Simulation summary

| formula | space group | case | functional | remark | result | experimental value |
|---|---|---|---|---|---|---|
| tetragonal HfCu | #129 | - | r2SCAN | - | bulk modulus 136 GPa | - |
| monoclinic CuAlSi2As4 | #7 | - | Boltzmann equation in r2SCAN | - | share of the lattice thermal conductivity that is tunnelling between modes at 300 K by the Boltzmann equation in r2SCAN 0.46 %; ratio of the best direction's lattice thermal conductivity to the worst's at 300 K by the Boltzmann equation in r2SCAN 1.11; lattice thermal conductivity in its worst direction at 300 K by the Boltzmann equation in r2SCAN 23.84 W/(m K); mean width of the phonons, as a share of their frequency, at 300 K by the Boltzmann equation in r2SCAN 0.52 %; mean lattice thermal conductivity in r2SCAN at 300 K 25.1 W/(m K) | - |
| monoclinic Sb2OSeS | #12 | - | HSE06+D3 | without LO-TO splitting | highest zone-center phonon frequency 627 cm⁻¹ | - |
| tetragonal KCo2S2 | #139 | - | r2SCAN | the magnetic order is undecided | net magnetic moment 0.00 μB per atom | - |
| monoclinic Hf4Ta5C6 | #8 | - | r2SCAN, intrinsic part, bands filled at 300 K | - | spin Hall conductivity in r2SCAN -1036 ħ/e S/cm; spin Hall conductivity in r2SCAN with the spin along its own flow 187 ħ/e S/cm | - |
| triclinic Zr8O15 | #1 | - | HSE06 | - | calculated band gap 1.97 eV | - |
| orthorhombic PtGeO4(010) surface | #65 | - | r2SCAN | - | surface energy 1.34 J/m² | - |
| tetragonal CoZnIn2 | #136 | temperature: 300 | Boltzmann equation in PET-MAD, on a structure that the potential relaxed and DFT didn't | - | mean width of the phonons, as a share of their frequency, at 300 K by the Boltzmann equation in a learned potential 2.31 %; share of the lattice thermal conductivity that is tunnelling between modes at 300 K by the Boltzmann equation in a learned potential 8.40 %; share of the heat-carrying phonons' scattering that is by four-phonon collisions at 300 K by the Boltzmann equation in a learned potential 9.2 %; free path beyond which half of the heat is carried at 300 K by the Boltzmann equation in a learned potential 35.3 nm | - |
| tetragonal NaLiCa4Sb2O2 | #115 | - | HSE06 | - | complexity factor of the electrons in HSE06 2.2; electron mass in HSE06, in the lightest direction 0.24 mₑ; electron mass in HSE06, in the heaviest direction 5.18 mₑ; least vertical distance from the electrons' band to the next, near its edge, in HSE06 0.24 eV; assured complexity factor of the electrons in HSE06 2.2; assured density-of-states mass of the electrons in HSE06 0.59 mₑ | - |
| orthorhombic Ru5Si3 | #55 | - | r2SCAN | - | shear modulus 123 GPa; Young's modulus 320 GPa | - |
| tetragonal XeCl2 | #139 | - | r2SCAN | - | formation energy -0.06 eV per atom | - |
| CdSnAsP | I212121 | (101) surface | r2SCAN+rVV10 | - | surface energy 0.78 J/m² | - |
| tetragonal GaSn2Bi | #122 | - | r2SCAN's bands fitted to HSE06's (with spin-orbit coupling) | - | band gap of the bands used, in HSE06 with spin-orbit coupling, negative for an overlap -0.51 eV | - |
| Lu2CN | R-3m | - | r2SCAN | the magnetic order is undecided | net magnetic moment 0.12 μB per atom | - |
| trigonal CuAl3O2N2(01-12) surface | #164 | - | r2SCAN+rVV10 | - | surface energy 1.57 J/m² | - |
| pyrite-type SnN2 | - | - | r2SCAN | - | bulk modulus 211 GPa | bulk modulus = 219 GPa |
| rhombohedral Ho2Rh3Ge | #166 | - | r2SCAN | - | shear modulus 58 GPa; Young's modulus 154 GPa | - |
| TiWO4 | Cmmm | - | r2SCAN+rVV10, from the Fermi surface | - | mean plasma frequency 2.65 eV | - |
| orthorhombic PbSn3O8(101) surface | #21 | - | r2SCAN+rVV10 | - | surface energy 1.20 J/m² | - |
| HgIn2Se3Br2 | C2 | - | a learned potential, on a structure that the potential relaxed and DFT didn't | - | volume by a learned potential, on a structure that it relaxed and DFT didn't 29.75 Å³ per atom; formation energy by a learned potential, on a structure that it relaxed and DFT didn't -0.649 eV per atom; energy above rivals by a learned potential, on a structure that it relaxed and DFT didn't 53 meV per atom | - |
| cubic SmCu3Al4O12 | #204 | - | r2SCAN+U | - | volume 9.1 Å³ per atom | - |
| hexagonal BaHfSe3 | #194 | - | r2SCAN+U | - | calculated least direct gap 0.44 eV | - |
| trigonal LiThAgAs2 | #156 | - | r2SCAN | - | shear modulus 39 GPa; Young's modulus 100 GPa | - |
| rhombohedral Ca2Th2N3 | #166 | - | optB86b-vdW | - | formation energy -1.40 eV per atom | - |